| Compound | Symmetry | Case | Functional | Result | measured |
|---|---|---|---|---|---|
| CaMgSi | Pnma | (101) surface | r2SCAN | E_surf 0.91 J m⁻² | - |
| MnAs2O6 | P-31m | - | r2SCAN+U | formation enthalpy -1.64 eV/atom | - |
| SrLa₂Y₂O₇ (strontium lanthanum yttrium oxide) | No. 63 | - | HSE06 | volume per atom 16.0 A^3/atom | - |
| Y₂MnFeO₆ (yttrium manganese iron oxide) | No. 14 | - | HSE06 | calculated direct gap E_g^dir 2.25 eV | - |
| BaCa₂Ti₂H₁₄ (barium calcium titanium hydride) | No. 139 | - | r2SCAN | D_calc 2.96 g/cm³; energy relative to the most stable decomposition products -93 meV/atom; cohesive energy per atom 3.12 eV/atom | - |
| Zr2Si | I4/mcm | (312) surface | r2SCAN | electron work function 3.69 eV | - |
| MgLiSbO₄ | No. 91 | - | HSE06 | calculated bandgap energy 4.93 eV | - |
| Pt₂CuSn intermetallic | No. 123 | - | r2SCAN | D_calc 15.28 g/cm³; energy relative to the most stable decomposition products 60 meV/atom; cohesive energy per atom 4.97 eV/atom; DOS at the Fermi level 0.29 per eV per atom | - |
| FeAlCrO4 | Imma | - | r2SCAN | volume per atom 10.0 A^3/atom | - |
| MnGa₄ intermetallic | No. 58 | (201)-oriented surface | r2SCAN | E_surf 0.77 J m⁻² | - |
| Zr₂Nb₂C₃ (zirconium niobium carbide) | No. 166 | - | r2SCAN | shear modulus G 142 GPa; modulus of elasticity 352 GPa | - |
| TiMoN₂ (titanium molybdenum nitride) | No. 123 | - | r2SCAN | shear modulus G 137 GPa; modulus of elasticity 355 GPa | - |
| NaNb₆Se₈ (sodium niobium selenide) | No. 147 | - | r2SCAN+DMFT at 600 K with a fixed double counting | DMFT magnetic-ion character of the band-edge states (lesser of the two edge values, 0 if there is no gap or a broad band defines it) 0.00 % | - |
| FeCo₄Al₃ intermetallic | No. 123 | - | r2SCAN | D_calc 6.79 g/cm³; energy relative to the most stable decomposition products 21 meV/atom; cohesive energy per atom 4.74 eV/atom; DOS at the Fermi level 0.23 per eV per atom | - |
| K2LiAlH6 | R-3m | - | HSE06 | calculated direct gap E_g^dir 4.05 eV | - |
| tetragonal InTlTe₂ | No. 140 | - | HSE06 | Heyd–Scuseria–Ernzerhof (HSE06) bulk modulus B 21 GPa; shear modulus (HSE06) 12 GPa; E (HSE06) 31 GPa | bulk modulus = 19.4 GPa (tetragonal TlSe-type (B37), powder, high-pressure synchrotron XRD) |